Calculations on La2PtSi2Ge (No. 25) with GGA-PBEsol yield a volume of 21.7 A^3/atom.

Calculations on magnesium orthogermanate (Mg2GeO4) (No. 227) (ε_biax = +2% in the (001) plane) with r²SCAN yield a volume of 10.3 A^3/atom. Experimentally, unstrained Mg2GeO4 (Fd-3m) has a volume of 10.01 Å³/atom (diffraction).

With MACE-MPA-0 (machine-learned potential), we obtain for MgCdZn2Se2S2 (No. 5) a volume of 24.1 A^3/atom.

With r²SCAN, we obtain for MoNi3 (No. 194) a volume of 11.6 A^3/atom. In experiments on MoNi3 (Pmmn), the volume is 11.90 Å³/atom (diffraction).

With SCAN+rVV10, we obtain for Rb2K3LiO2Te (No. 25) a volume of 29.9 A^3/atom.

Calculations on InAl3P2Sb2 (No. 8) with SevenNet-0 (machine-learned potential) yield a volume of 26.4 A^3/atom.

With GGA-PBEsol, we obtain for SrMgPd2Ga (No. 119) a volume of 20.4 A^3/atom.

With r²SCAN, we obtain for Cd3SbBr2Cl (No. 6) a volume of 37.8 A^3/atom.